First-principles data

## In8Al2P8BiSb [Pm], ε_biax = +1% in the (010) plane
vdW-DF2 results
volume per atom: 30.0 Å^3/atom

## tantalum niobium nitride TaNb3N4 [P21/m], pressure: 6 GPa
SevenNet-l3i5 (machine-learned potential) results
volume per atom: 10.9 Å^3/atom

## BaScB2O6 [R-3], +2% axial strain in the [1-100] direction
PBEsol results
volume per atom: 13.0 Å^3/atom

## intermetallic TaAu2Pd [Pmmn]
r²SCAN results
volume per atom: 16.6 Å^3/atom

## BaLaBiZrO6 [R3]
BLYP results
volume per atom: 18.1 Å^3/atom

## BaCaRuInO6 [F-43m]
rVV10 results
remark: not the ground state
volume per atom: 13.8 Å^3/atom

## Sn2SeTe [Pmn21]
rev-vdW-DF2 results
volume per atom: 29.9 Å^3/atom

## lithium iron oxide LiFeO3 [R-3]
MACE-MPA-0+D3(BJ) (machine-learned potential) results
volume per atom: 9.8 Å^3/atom

## LaPtAu2 [C2/c], at 4.5 GPa
PBEsol results
volume per atom: 20.2 Å^3/atom

## C4H3N3 [Pc], pressure: 3 GPa
HSE06+D3(BJ) results
volume per atom: 9.1 Å^3/atom
observed: C4H3N3 (Pc) at ambient pressure: volume = 10.74 Å³/atom (158 K, diffraction)

## Mg2ZnAl2 [P2/m]
PBEsol results
volume per atom: 18.2 Å^3/atom

## intermetallic TiW2Al6 [C222], pressure: 9 GPa
SOGGA results
volume per atom: 14.6 Å^3/atom

## β′-AgZn [Pm-3m]
MACE-MPA-0 (machine-learned potential) results
volume per atom: 16.1 Å^3/atom
observed: volume = 15.72 Å³/atom (diffraction)

## HfTiC [P4/nmm]
PBEsol results
volume per atom: 12.6 Å^3/atom

## Pb4SnS2Se3 [R-3m]
PBEsol results
volume per atom: 26.9 Å^3/atom

## C7H6ClNO2 [P-1], at 3 GPa
CHGNet 0.3.0+D3(BJ) (machine-learned potential) results
volume per atom: 8.6 Å^3/atom
observed: C7H6ClNO2 (P-1) at ambient pressure: volume = 10.99 Å³/atom (293 K, diffraction)